First-principles data

| Formula | Space group | System | lab value | Functional | Remark | Result |
|---|---|---|---|---|---|---|
| VWPd2 | Cmmm | - | - | r2SCAN | - | intrinsic resistivity at 300 K 20.2 micro-ohm cm |
| La2AlSi | Amm2 | - | - | HSE06 | doubtful: it includes the strain energy of another functional's geometry | formation enthalpy -0.70 eV per atom |
| Ce3Ni2O6 | I4/mmm | - | - | PET-OMat-S (machine-learned potential) | without LO-TO splitting | highest-frequency Γ mode without LO–TO splitting 559 cm^-1 |
| Cd3ZnHgSe3Te2 | Cm | - | - | PBEsol | - | Γ-point frequency of the computational cell's topmost phonon branch 201.2 cm^-1; ΔH_mix relative to Cd3Zn2Se3Te2 (Cm) and Cd3Hg2Se3Te2 (Cm) -0.732 meV/atom |
| TiW2RuN2 | Imm2 | - | - | SevenNet-0 (machine-learned potential) | - | mean atomic volume 12.0 A^3/atom |
| K2CaSn2S4 | C2/m | +3.6% isotropic strain within the (100) plane | - | HSE06 | - | calculated electronic band gap 1.59 eV |
| CaB2HfO6 | R-3c | -3.6% isotropic strain within the (0001) plane | - | PBEsol | - | static k value 12.5 |
| CdHfZn | I4mm | - | - | LDA | - | DOS within ~0.2 eV of EF 0.522 states/eV per atom; avg. Fermi velocity vF 5.601 10⁵ m/s |
| B3PAsSb | P3m1 | - | - | r2SCAN | - | mean atomic volume 14.4 A^3/atom |
| scandium tantalate | C2/c | - | - | PET-OMat-S+D3(BJ) (machine-learned potential) | - | lowest Γ-point phonon frequency excluding acoustic modes (imaginary reported as negative) 103.0 cm^-1 |
| boron nitride | Fmm2 | P = 1 GPa | BN (hexagonal (h-BN), P63/mmc): smallest direct gap 6.45 eV (film, doped, 300 K, photocurrent excitation spectroscopy) | PBE0 | - | calculated minimum direct band gap 6.661 eV |
| Ta10PdPt | C2/m | - | - | OFR2 | doubtful: it includes the strain energy of another functional's geometry | ΔH_mix relative to Ta5Pd (Cmmm) and Ta5Pt (Cmmm) -1.537 meV/atom |
| In3Al2N4As | R3m | biaxially strained by -3% in the (10-10) plane, cell otherwise fixed | - | PET-OMat-S (machine-learned potential) | - | lowest Γ-point phonon frequency excluding acoustic modes (imaginary reported as negative) 35.75 cm^-1 |
| Fe2P-type Pt2Ge | P-62m | - | - | PET-OMat-S (machine-learned potential) | - | formation enthalpy -0.35 eV per atom |
| Ga3AlP2Sb2 | Pmm2 | - | - | GW (G0W0@HSE06) | - | calculated minimum direct band gap 1.185 eV |
| VOsSb | F-43m | - | - | PBEsol | - | vL (polycrystal) 4.918 km/s; polycrystalline transverse sound velocity 2.216 km/s; Debye temperature from elastic constants 283.1 K |